When ordered Ta₀.₅Nb₀.₅As₀.₅P₀.₅ in Imm2, orthorhombic is calculated with DFT-PBE, the unit-cell parameter a is 3.375 Å, the unit-cell parameter b is 3.435 Å, the cell length c is 11.58 Å, the ρ_calc is 9.392 g/cm3, the average nearest-neighbor distance ⟨d_NN⟩ is 2.562 Å and the smallest first-neighbour distance of tantalum is 2.569 Å.
We ran SevenNet-l3i5 (machine-learned potential) on beta-TaNO in P21/c and found that its volume per atom is 10.9 Å^3/atom. In experiments on it, the volume is 10.76 Å³/atom (diffraction).
When Sn6SSe3Te2 in C2/m (+2.4% biaxial strain in the (001) plane) is calculated with PET-OMat-S (machine-learned potential), the strain-induced change in total energy is 6.253 meV atom⁻¹ and the ⟨σ_∥⟩ (tension positive) is 1.442 GPa.
We ran DFT-r2SCAN on B2 AgZn (-1% uniaxial strain parallel to [111]) and found that its density of states within about 0.2 eV of the Fermi energy is 0.234 states/eV per atom, its ⟨v_F⟩ is 15.22 10⁵ m/s, its strain-induced change in total energy is 0.717 meV atom⁻¹ and its uniaxial stress (tension positive) is -1.527 GPa.
We ran WC on Ag₄S₃ in R3̄m, rhombohedral and found that its density of states within about 0.2 eV of the Fermi energy is 0.616 states/eV per atom.
We ran DFT-PBE on HfNbN₂ in Pmmn, orthorhombic and found that its total DOS at the Fermi energy is 0.298 states/eV per atom.
We ran DFT-r2SCAN on LaLuAl2O6 in I-42m and found that its harmonic average of the effective mass of holes over crystal directions is 1.143 mₑ.
When ordered Sn₀.₂₅Ge₀.₂₅Si₀.₅O₂ in Pm, monoclinic (biaxially strained by +1% in the (001) plane) is calculated with rigid-ion Morse (force field), the strain-induced change in total energy is 2.517 meV atom⁻¹ and the ⟨σ_∥⟩ (tension positive) is 4.238 GPa.